Simulation summary

helvite (Be3Mn4Si3O12S) by PET-OMat-S (machine-learned potential) (remark: not the ground state) => atomic volume 12.8 Å³ per atom; vs expt.: volume 12.14 Å³/atom (diffraction)
LaPd5Ag2 in I4/mmm by r2SCAN+rVV10+SOC => DOS near E_F (about ±0.2 eV) 0.236 states/eV per atom
YFBr2 in Immm, sheet, 1 layer by HSE06+D3 => E_vac − E_VBM 8.30 eV
lithium indium tungstate in C2/c, Cu atom occupying a Li lattice site (Cu(Li)), 1 out of 4 by DFT (PBEsol) => substitution energy E_sub 3.44 eV
SrZnGa2 (010) in Cmcm, film 10.6 angstroms in thickness by PET-OMAD-S (machine-learned potential) => specific surface energy 0.58 J/m²
La2NiPtO6 in C2/m by PBEsol+DMFT (remark: not the ground state) => largest local d moment surviving at long times in the paramagnet 1.807 μ_B, instantaneous d-shell moment (maximum over sites) 1.868 μ_B
Ga4SnSb2Se in I-42m, As atom occupying a Sb lattice site (As(Sb)), 1 out of 10 by DFT (PBEsol) => substitution energy E_sub -0.34 eV
RbSbS2 in P-1, As atom occupying a S lattice site (As(S)) (site 4 of 4), 1 out of 16 by HSE06 hybrid DFT (remark: doubtful: the result may have an error that comes from the set-up or the analysis) => largest single-site spin moment (m_max) 0.465 μ_B
PtTe in R-3m, S substituting for Te, 1 in 14 by HSE06+D3(BJ) => DOS near E_F (about ±0.4 eV) 0.361 states/eV per atom
CoCuAl in F-43m, Zn substituting for Cu, 1 in 8 by PBEsol+DMFT => largest local d moment surviving at long times in the paramagnet 0.446 μ_B, instantaneous d-shell moment (maximum over sites) 1.476 μ_B
beta-potassium silanide, Ge atom occupying a Si lattice site (Ge(Si)), 1 out of 8 by MS0 (remark: doubtful: it includes the strain energy of another functional's geometry) => substitution energy E_sub 0.05 eV
In4NPAs2 in P-42m, Ge atom occupying an As lattice site (Ge(As)), 1 out of 8 by mTASK => DOS near E_F (about ±0.4 eV) 0.125 states/eV per atom